Computed values

crystal  space group  system  method  remark  result  measured
As₆Mo₂SnSr  P1̄, no. 2  -  r2SCAN  -  magnetic moment 0.0 μ_B/atom  -
TaNb4Fe4Si4  I4/m  -  r2SCAN  -  volume 14 Å³/atom  -
CaGaSb2  Pmc21  -  r2SCAN  -  volume 30 Å³/atom  -
CuCr4VS8  F-43m  start: r²SCAN  DFT (r2SCAN)  -  energy gap E_g of the r²SCAN calculation used as input to G₀W₀ 0.59 eV  -
Ag₂AlGaTe₄  I4̄, no. 82  -  r2SCAN+rVV10  -  B_0 49 GPa  -
Mg2GeO4  P4122  no spin  r2SCAN+U  -  volume 10 Å³/atom  Mg2GeO4 (Fd-3m): volume = 10.01 Å³/atom (diffraction)
Ga₂O₄SeTi  I4/mmm, no. 139  -  r2SCAN+U+rVV10  -  density ρ 4.90 g/cc; E_hull (compound itself excluded from the hull) 259 meV/atom  -
BiIrO₅Y  P1̄, no. 2  -  HSE06+D3  -  calculated band gap 1.0 eV  -
Cu₅I₂O₁₂  C2/m, no. 12  -  r2SCAN+U  -  volume 12 Å³/atom  -
Cs₂I₆SnSr  C2/m, no. 12  -  r2SCAN  -  ΔH_f -1.5 eV atom⁻¹  -
Bi₂MgPd  Pmn2₁, no. 31  -  r2SCAN+rVV10  -  calculated band gap 0.0 eV  -
Cu₂GeO₄  I4₁/a, no. 88  -  r2SCAN+U  -  B_0 113 GPa  -
Y4Sc6Zr4Rh9B22  P6/mmm  -  r2SCAN  -  ΔH_f -0.9 eV atom⁻¹  -
Co₂Ga₅Li₂Rh₂  Cmcm, no. 63  double counting: fixed, bands: r2scan, kelvin: 600  r2SCAN+DMFT at 600 K with a fixed double counting, paramagnetic  -  E_g (DMFT, paramagnetic) 0.0 eV; DMFT long-time local moment along one axis in the paramagnetic state, maximum over sites 0.63 μB; highest DMFT-calculated instantaneous local moment along the quantization axis 1.53 μB  -
CuFeHf₂O₆  Pc, no. 7  -  r2SCAN+U  -  largest site-resolved magnetic moment 3.85 μB; magnetisation μ_0M 0.00 T; magnitude of the spin polarization at the Fermi level 0.00 %; energy by which FM order is favored over the best competing order -156 meV per magnetic atom  -
BeB₂ (beryllium diboride)  F4̄3m, no. 216  -  diffusion Monte Carlo on cohesion (with LDA's fixed nodes)  -  atomisation energy per atom calculated with diffusion QMC 5.09 eV atom⁻¹  -
Ge₃Ta₂Zr  P1̄, no. 2  ISPIN = 1  r2SCAN  -  volume 18 Å³/atom  -
Er₂MoO₅  P4₂/m, no. 84  -  HSE06  4f levels left out  calculated band gap 1.4 eV  -
Co₂IrO₄  Imma, no. 74  -  r2SCAN+U  -  density ρ 8.01 g/cc; E_hull (compound itself excluded from the hull) 63 meV/atom; electronic DOS g(E_F) 0.11 per eV per atom  -
Cr3Si4O12  P1  -  r2SCAN+U+rVV10  -  ΔH_f -2.7 eV atom⁻¹  -
In₂O₆SnZn  R3, no. 146  -  r2SCAN+rVV10  -  ΔH_f -1.8 eV atom⁻¹  -
CoGaNbS₄  Pnnm, no. 58  -  r2SCAN+rVV10  -  density ρ 4.33 g/cc; E_hull (compound itself excluded from the hull) 46 meV/atom; cohesion energy 4.78 eV atom⁻¹  -
CsCuS  Cmcm, no. 63  -  r2SCAN+rVV10  -  B_0 20 GPa  -
La3Ga2P2  P4/nmm  -  a learned potential, on a structure that the potential relaxed and DFT didn't  -  MLIP-relaxed volume (no DFT relaxation) 25.56 Å³/atom; formation energy from a machine-learning potential on its own relaxed structure without DFT relaxation -1.273 eV atom⁻¹; energy relative to competing phases from a machine-learning potential, on a geometry optimized with the potential but not with DFT 69 meV/atom  -